Simulation summary

PBE+D3(BJ) predicts that Sn$_4$TiS$_{10}$ in #12 has a heat of formation of -0.69 eV per atom.
DFT-PBE gives Sc incorporated on the Hf sublattice (ScHf) in MgZn2-type Al$_2$Hf (1 out of 12) a substitution energy E$_{sub}$ of -0.02 eV.
PET-MAD-S 1.6 (machine-learned potential) predicts that Na2AgAs in Cmcm has a bulk modulus K of 29 GPa.
revPBE gives the (10-10) surface of MoIr in R-3m (5.5 Å film) a workfunction of 4.02 eV.
DFT (LDA) predicts that the (11-20) surface of CoNiCu2Al6 in P3m1 (6.1 Å film) (remark: doubtful) has an electronic density of states near the Fermi level (within about 0.2 eV) of 0.478 states/eV per atom.
rev-vdW-DF2 gives Ge$_2$PbC$_3$ in #156 an electronic density of states near the Fermi level (within about 0.2 eV) of 0.181 states/eV per atom.
rev-vdW-DF2 predicts that a freestanding sheet of 3R-MoS$_2$ in #160 (thickness of 2 layers) has a calculated smallest valence-to-conduction band gap at the same k-point of 1.658 eV.
PBE0 predicts that γ-CuBr has a calculated maximum bandgap in the neighbourhood of the Fermi energy of 2.858 eV and a calculated energy gap between occupied and unoccupied states of 2.858 eV. In the lab, CuBr (F-43m) shows a band gap of 3.05 eV (zinc blende, 298 K).
HSE06@PBE predicts that the (110) ordered Sr$_{0.5}$Ca$_{0.5}$Te surface in #123 (12.9 Å thick film) has a calculated smallest valence-to-conduction band gap at the same k-point of 2.677 eV.
DFT-PBEsol predicts that TiTaAl6 in Cmmm (under +1.5% of biaxial strain in the (001) plane ({110} on the underlying tetragonal axes)) has an electronic density of states near the Fermi level (within about 0.4 eV) of 0.309 states/eV per atom.
DFT-PBE predicts that CuPt-ordered GaAs$_{0.5}$Sb$_{0.5}$ has a lattice parameter along the a axis of 4.232 Å and a c-axis lattice parameter of 20.74 Å.
DFT (LDA) predicts that CrPSe4 in C2/m has a maximum atom-resolved spin moment of 3.170 Bohr magnetons.
MACE-MPA-0+D3(BJ) (machine-learned potential) predicts that P incorporated on the Se sublattice (PSe) (next to 4 Hg) in Zn$_2$HgS$_2$Se in #156 (1 out of 6) has a substitution energy E$_{sub}$ of 0.74 eV.
DFT-PBEsol gives the (100) surface of CoPtGeSi in P21 (4.8 Å film) a surface formation energy of 0.95 J m-2.
r²SCAN+rVV10 gives a sheet of TiSnSe2Te2 in Pm (1 layer) an electronic density of states near the Fermi level (within about 0.2 eV) of 0.191 states/eV per atom.
rev-vdW-DF2 gives a freestanding sheet of FeMnCl$_4$ in #12 (1 layer thick) a net magnetization of 1.50 μB/atom.
r²SCAN+D3(BJ) predicts that Sn$_3$TiS$_7$Se in #8 has a calculated smallest valence-to-conduction band gap at the same k-point of 0.678 eV.
DFT-PBEsol gives the (10-11) Ni$_3$Fe$_2$ surface in #166 (8.5 Å thick film) an electronic density of states near the Fermi level (within about 0.2 eV) of 1.078 states/eV per atom, a spin polarization near the Fermi level of -65.78 % and a maximum atom-resolved spin moment of 2.790 Bohr magnetons.
DFT-PBEsol gives BiLiCl$_6$ in #148 a lattice parameter along the a axis of 6.298 Å and a c-axis lattice parameter of 17.14 Å.
DFT (r2SCAN) gives a freestanding sheet of ordered PbSe$_{0.5}$S$_{0.5}$ (remark: doubtful: the cell and its end members may not have kept one structure) a ΔE$_{mix}$ vs. isostructural 2D PbSe and 2D PbS of 10.06 meV per atom.
HSE06@PBE predicts that the (110) sphalerite-type CdTe surface (4.6 Å thick film) has a calculated smallest valence-to-conduction band gap at the same k-point of 2.701 eV. Measurements on bulk CdTe (sphalerite, F-43m) find a band gap of 1.5 eV (at Γ).
optB88-vdW predicts that Mo substituting for Ta (next to 3 C) in Ta4CN in P-3m1 (1 in 16) has an electronic density of states near the Fermi level (within about 0.4 eV) of 0.376 states/eV per atom.
DFT-PBEsol predicts that CuNiRu$_2$ in #166 has a heat of formation of 0.23 eV per atom.
MACE-MPA-0+D3(BJ) (machine-learned potential) predicts that GaPO$_4$ in #82 has an atomic volume of 15.1 Å3/atom. In the lab, GaPO4 (P3121) shows a volume of 12.74 Å³/atom (293 K, diffraction).